First-principles data

Q: What does LDA give for the (010) facet of Au₃Sn₂ (Fdd2) (film thickness 3.5 Å)?
A: The calculated VBM–CBM gap is 0.00 eV.

Task: estimate the MACE-MPA-0 (machine-learned potential) result for Y₅Ru₄Ni (P4/mmm).
Answer: Hill-averaged shear modulus G_H 49.87 GPa, Hill-averaged Young's modulus 127.4 GPa, C11 200.1 GPa, C12 41.46 GPa, C13 47.47 GPa and C33 184.6 GPa

Task: estimate the PET-MAD-S 1.6 (machine-learned potential) result for As_Te (next to 3 Cd and 1 Hg) in Cd₅HgSe₄Te₂ (Cm) (1/6 substitution).
Answer: substitution energy 1.18 eV

Task: estimate the r2SCAN result for the (100) facet of ordered Rb₀.₈K₀.₂F (I4/m) (film thickness 8.8 Å).
Answer: specific surface energy 0.29 J/m^2

Task: estimate the r2SCAN+D3(BJ)-ATM result for Sc_Hf in CsRbAg₂HfSe₄ (P2) (1/4 substitution).
Answer: substitution energy 0.59 eV

Task: estimate the PET-OMat-S (machine-learned potential) result for Sc₃AuAl₂ (P4/mmm).
Answer: Hill-averaged shear modulus G_H 32.00 GPa, Hill-averaged Young's modulus 84.85 GPa, C11 97.21 GPa, C12 78.33 GPa, C13 75.13 GPa and C33 84.80 GPa

Q: What does MACE-MPA-0 (machine-learned potential) give for Ti3CN2 (Cmcm)?
A: The Hill-averaged shear modulus G_H is 209.2 GPa, the Hill-averaged Young's modulus is 504.6 GPa, the VRH Poisson's ratio is 0.206, the longitudinal acoustic velocity (polycrystalline average) is 10.39 km/s, the aggregate shear-wave velocity V_S is 6.322 km/s and the Debye temperature from elastic constants is 974.7 K.

Q: What does rMS-RPBEl give for Sn_Te in PtTe (R3̄m) (1/14 substitution) (remark: doubtful: it includes the strain energy of another functional's geometry)?
A: The substitution energy is 0.34 eV.

Q: What does PBEsol give for the (010) facet of Mg₂FeGa₃ (Cmcm) (film thickness 8.5 Å) (remark: doubtful)?
A: The spin polarization P close to the Fermi level is -30.33 %.

Task: estimate the PET-OMAD-S (machine-learned potential) result for HfRh3 (Pm-3m).
Answer: V/N 14.7 A^3/atom
In the lab, it shows a volume of 14.96 Å³/atom (diffraction).

Task: estimate the r2SCAN result for V_P× (site 2 of 2) in ordered InP₀.₄Sb₀.₆ (Cm) (40-atom host supercell, chemical potentials taken from the elemental phases) (remark: doubtful).
Answer: ΔE_f 2.22 eV

Task: estimate the LDA result for V_Nb× in TaNb₂WS₈ (Imm2) (24-atom host supercell, chemical potentials taken from the elemental phases) (remark: doubtful: it includes the strain energy of another functional's geometry).
Answer: ΔE_f 5.98 eV

Q: What does HSE06 give for the (112̄0) facet of Ti₄InSiC₂ (P6̄m2) (film thickness 6.1 Å)?
A: The E_vac − E_F is 3.21 eV.

Task: estimate the LDA result for V_Ge× in Co₂AlGe (P4/mmm) (32-atom supercell).
Answer: average DOS within approximately ±0.4 eV of the Fermi level 0.533 states/eV per atom

Q: What does r2SCAN give for TiSnSi₂O₈ (Pmmm)?
A: The density is 5.028 g cm⁻³, the average nearest-neighbor distance is 1.852 angstrom, the cell parameter a is 2.865 angstrom, the b is 6.324 angstrom, the cell length c is 6.394 angstrom and the average distance from Ti to its 6 nearest neighbors is 1.930 angstrom.

Q: What does r2SCAN give for the (110) facet of YAuAgIn (F4̄3m) (film thickness 7.3 Å)?
A: The average DOS within approximately ±0.2 eV of the Fermi level is 0.625 states/eV per atom.

Task: estimate the BEEF-vdW result for Ir₃Co (R3̄m).
Answer: average DOS within approximately ±0.2 eV of the Fermi level 1.036 states/eV per atom, Fermi-surface average of v_F 5.021 10⁵ m/s, spin polarization P close to the Fermi level -14.64 % and largest local spin magnetic moment μ_spin 1.538 μB

Q: What does PBEsol+DMFT give for Au_Ni (next to 12 Ni) in Fe₂Ni₅ (R3̄m) (20% Au-doped)?
A: The max. long-lived d moment (PM state) is 2.204 μB and the largest instantaneous d-electron local moment is 2.569 μB.

Q: What does r2SCAN give for CaMgZn₂Se₄ (Amm2) (remark: doubtful: the cell and its end members may not have kept one structure)?
A: The mixing energy relative to MgZnSe₂ and CaZnSe₂ in the Cmmm structure is 16.18 meV per atom.

Q: What does MACE-MPA-0 (machine-learned potential) give for Fe5Si2Ge (I4/mmm)?
A: The Hill-averaged shear modulus G_H is 107.4 GPa, the Hill-averaged Young's modulus is 277.3 GPa, the highest Γ-point phonon frequency of the simulation cell is 339.4 1/cm, the mixing energy relative to Fe₅Si₃ and Fe₅Ge₃ in the Im3̄m structure is 17.77 meV per atom, the VRH Poisson's ratio is 0.291 and the longitudinal acoustic velocity (polycrystalline average) is 6.896 km/s.

Task: estimate the HSE06 result for the (101̄0) facet of MgCd₂S₃ (P3̄m1) (film thickness 9.8 Å).
Answer: calculated VBM–CBM gap 1.46 eV

Q: What does HSE06 give for the (100) facet of VBiO₃ (Pnma) (film thickness 5.6 Å) (remark: doubtful: this k-mesh is coarse for a metal)?
A: The IP is 4.27 eV.

Q: What does SCAN give for ScInW₂O₈ (P3̄m1)?
A: The energy at which optical absorption first reaches 10 per micrometre is 4.772 eV, the R(589 nm) is 11.11 %, the n(589 nm) is 2.000, the optical extinction coefficient at a wavelength of 589 nm is 0.000, the n(193 nm) is 1.997 and the optical extinction coefficient at a wavelength of 193 nm is 1.650.

Q: What does SevenNet-l3i5 (machine-learned potential) give for Se substituting for P in Ti4N2PSb (P-6m2) (1 in 4) (remark: doubtful: it relaxed to a cell whose proportions differ from the given one's by over 8%)?
A: The substitution energy is 0.11 eV.

Task: estimate the PET-OMAD-S+D3(BJ) (machine-learned potential) result for Rb₂PbCd₂Se₄ (C2/m).
Answer: ΔE_f -0.79 eV/atom

Task: estimate the r2SCAN result for Hf substituting for Nb in SrNbIr (P4/nmm) (1 in 8).
Answer: substitution energy -0.71 eV

Task: estimate the HSE06 result for InBiO4 (Cmmm).
Answer: calculated largest gap near E_F 1.009 eV and calculated occupied-unoccupied gap 0.983 eV

Task: estimate the r2SCAN result for the (0001) facet of YbAl₂Ge₂ (P3̄m1) (film thickness 20.2 Å).
Answer: E_vac − E_F 4.10 eV

Q: What does r2SCAN give for PrTiGe (P4/nmm) (remark: doubtful: the cell isn't fully relaxed)?
A: The V/N is 23.3 A^3/atom.
As measured, it has a volume of 22.24 Å³/atom (diffraction).

Task: estimate the r2SCAN+SOC result for Hg_In in Zr₅InPb₃ (P6₃/mcm) (1/4 substitution).
Answer: average DOS within approximately ±0.4 eV of the Fermi level 0.665 states/eV per atom

Task: estimate the LDA result for Hᵢ× in BeCd₄SSe₄ (R3m) (40-atom supercell).
Answer: calculated largest gap near E_F 0.542 eV and calculated occupied-unoccupied gap 0.000 eV

Task: estimate the PET-OMAD-S (machine-learned potential) result for a neutral Te vacancy (site 1 of 4) in Cd3ZnTe4 (Pmc21) (32-atom cell, from the pure elements).
Answer: ΔE_f 2.47 eV